Computed values

Compound, Symmetry, Case, Theory, Remark, Real part of the refractive index, Birefringence Δn, experiment
anglesite (PbSO4), #62, -, r2SCANh, "of the electrons alone, at long wavelengths", 1.85, 0.0190, "refractive index 1.88 (anglesite, at 589 nm, birefringent), size of the birefringence 0.017 (anglesite, single crystal, at 589 nm)"
xenotime TbPO4, -, -, BLYP, "of the electrons alone, at long wavelengths", 1.80, 0.118, "refractive index 1.866 (at 589 nm, along c)"
seligmannite (PbCuAsS3), -, -, RPBE, "of the electrons alone, at long wavelengths", 2.86, 0.118, -
B1 BaSe, -, -, r2SCAN0, "of the electrons alone, at long wavelengths", 2.10, 0.000, "refractive index 2.268 (B1, at 589 nm)"
GaSb, -, using the r2SCAN-rVV10 relaxed structure, r2SCAN+rVV10 with independent particles and HSE06's gap, at long wavelengths, 3.70, 0.000, refractive index 3.9
Be2SiO4, R-3, -, DFT (PBEsol), "of the electrons alone, at long wavelengths", 1.71, 0.0152, "refractive index 1.654 (phenacite, at 589 nm, single listed index), size of the birefringence 0.016 (phenakite, single crystal, at 589 nm)"
rock-salt NaF, Fm-3m, -, DFT (r2SCAN), "of the electrons alone, at long wavelengths", 1.35, 0.000, "refractive index 1.3258 (NaCl structure, at 589 nm, 298 K)"
Cs2W3O9(TeO3), #173, -, DFT-LDA, "of the electrons alone, at long wavelengths", 2.19, 0.137, -
rutile MnF2, -, DFT+U geometry obtained with the r2SCAN functional, "r2SCAN+U with independent particles and r2SCAN+U's gap, at long wavelengths", -, 1.53, 0.0234, "refractive index 1.4 (single crystal, at 6000 nm), size of the birefringence 0.029 (at 632 nm)"
B1 LiCl, -, -, BLYP, "of the electrons alone, at long wavelengths", 1.68, 0.000, "refractive index 1.662 (at 589 nm, 298 K)"
InSb, -, -, HSE06+D3, "of the electrons alone, at long wavelengths", 3.62, 0.000, refractive index 3.9
NaCl-type SrSe, -, -, HSEsol, "of the electrons alone, at long wavelengths", 2.18, 0.000, refractive index 2.22 (at 589 nm)
β-Ga2O3, C2/m, -, r2SCANh, "of the electrons alone, at long wavelengths", 1.90, 0.0342, "refractive index 1.88 (single crystal, at 980 nm, higher of two values)"
BiCu3O2(SeO3)2Cl, #59, -, PBE+D3, "of the electrons alone, at long wavelengths", 2.59, 0.448, -
Sr(NO3)2, #205, r2SCAN-optimized structure, DFT (PBEsol), "on the structure from r²SCAN, of the electrons alone, at long wavelengths", 1.61, 0.000, refractive index 1.59 (at 589 nm)
Sr(N3)2, Fddd, -, HSE06+D3, "of the electrons alone, at long wavelengths", 1.68, 0.366, -
double perovskite Ca2AlNbO6, -, -, RPBE, "of the electrons alone, at long wavelengths", 2.14, 0.0178, -
CaTa4O11, P6322, -, r2SCAN+D3, "of the electrons alone, at long wavelengths", 2.18, 0.0586, -
α-CuN3, -, r2SCAN-optimized structure, "r2SCAN with independent particles and HSE06's gap, at long wavelengths", -, 2.34, 1.06, -
spinel CoCr2O4, #227, -, PBEsol+U, "of the electrons alone, at long wavelengths, on the crystal relaxed again in that, with a U of 3.32 eV on Co and 2.8 eV on Cr", 2.47, 0.000, -
fergusonite LaNbO4, #15, -, revPBE+D3, "of the electrons alone, at long wavelengths", 2.15, 0.0523, "refractive index 2.2 (at 589 nm, greatest principal value)"
Bi2ZnB2O7, Pba2, on the r2SCAN+D4 structure, DFT (r2SCAN), "of the electrons alone, at long wavelengths", 2.07, 0.0679, -
BaNd2CuO5, #127, using the r2SCAN-rVV10 relaxed structure, hybrid DFT (HSE06), "on the structure from r²SCAN+rVV10, of the electrons alone, at long wavelengths", 2.11, 0.0228, -
K2Mo2O7, #2, -, r2SCANh, "of the electrons alone, at long wavelengths", 1.74, 0.199, -
BaMgF4, #36, -, DFT-LDA, "of the electrons alone, at long wavelengths", 1.55, 0.0294, "refractive index 1.4529 (single crystal, at 480.125 nm, least principal value, 295 K)"
rock-salt RbF, -, -, RPBE, "of the electrons alone, at long wavelengths", 1.40, 0.000, "refractive index 1.396 (cubic, at 589 nm)"
gahnite (ZnAl2O4), -, -, r2SCANh, "of the electrons alone, at long wavelengths", 1.77, 0.000, "refractive index 1.8 (gahnite, at 589 nm, approximate value)"
CaTe2O5, #14, -, DFT (r2SCAN), "of the electrons alone, at long wavelengths", 1.88, 0.167, -
CdO, #225, -, r2SCAN0, "of the electrons alone, at long wavelengths", 2.17, 0.000, "refractive index 2.49 (at 670.8 nm, 298 K)"
BaLa2ZnO5, #140, -, B3LYP, "of the electrons alone, at long wavelengths", 2.02, 0.0182, -
orthorhombic I, Cmce, -, HSEsol, "of the electrons alone, at long wavelengths", 2.86, 2.01, refractive index 3.34 (at 1800 nm)
CoTiO3, R-3, on the r2SCAN+U structure, "r2SCAN+U with independent particles and r2SCAN+U's gap, at long wavelengths", -, 2.38, 0.148, -